Simulation summary

Q: What does PET-MAD-S 1.6 (machine-learned potential) give for Al3NP2 in P-4m2 (+3% uniaxial strain along [001])?
A: The volume per atom is 16.7 A^3/atom.

Q: What does r²SCAN give for In<sub>3</sub>Ga<sub>3</sub>Sb<sub>2</sub>P<sub>4</sub> in No. 8 (+1.6% isotropic strain within the (001) plane)?
A: The volume per atom is 26.0 A^3/atom.

Task: estimate the MS1 result for alpha-divanadium pentoxide in No. 59 (+3% isotropic strain within the (100) plane).
Answer: volume per atom 13.5 A^3/atom
Experimentally, unstrained V2O5 (Pmmn) has a volume of 12.80 Å³/atom (292 K, diffraction).

Q: What does HSE06 give for bismuth disulfide in No. 15?
A: The volume per atom is 25.1 A^3/atom.

Q: What does vdW-DF3-opt2 give for AgGaSeTe in No. 24?
A: The volume per atom is 27.8 A^3/atom.

Q: What does BEEF-vdW give for Ta<sub>5</sub>Ru in No. 12 (uniaxially strained by +3% along [010])?
A: The volume per atom is 17.6 A^3/atom.

Q: What does PET-OMat-S (machine-learned potential) give for ordered BaHf<sub>0.5</sub>Zr<sub>0.5</sub>O<sub>3</sub> in No. 123 (-1.6% isotropic strain within the (001) plane)?
A: The volume per atom is 14.7 A^3/atom.

Task: estimate the AM05 result for tetragonal Zn4AgLiAu6 in #139.
Answer: volume per atom 15.6 A^3/atom

Task: estimate the HSE06 result for TiAgZnGa in No. 99.
Answer: volume per atom 15.9 A^3/atom

Q: What does LDA give for TiNbV<sub>4</sub> in No. 216?
A: The volume per atom is 14.1 A^3/atom.

Q: What does HSE06 give for Cs<sub>2</sub>Al<sub>2</sub>As<sub>2</sub>S in No. 12 (pressure: 8 GPa)?
A: The volume per atom is 24.7 A^3/atom.

Q: What does LDA give for TiO2 in C2/m?
A: The volume per atom is 11.3 A^3/atom.
As measured, TiO2 (P42/mnm) has a volume of 10.41 Å³/atom (diffraction).